{"compound": "LaCoNb2O7Cl", "space_group": "P4/mmm", "method": "r2SCAN-L", "density of states N(E) averaged over approximately EF ± 0.4 eV [states/eV per atom]": 0.244, "spin polarization near the Fermi level [%]": -93.74, "max. atomic spin moment ms [Bohr magnetons]": 2.582, "experimental value": "ordered moment = 3.5 μB (for Co, neutron powder diffraction)"}
{"compound": "Hf2SiNi4Ge4", "space_group": "#71", "method": "PBEsol", "density of states N(E) averaged over approximately EF ± 0.4 eV [states/eV per atom]": 0.453, "G_Hill [GPa]": 67.85, "VRH Young's modulus [GPa]": 177.4, "ν (Hill average)": 0.307, "polycrystalline longitudinal elastic wave velocity vl [km s⁻¹]": 5.082, "polycrystalline transverse sound velocity [km s⁻¹]": 2.681}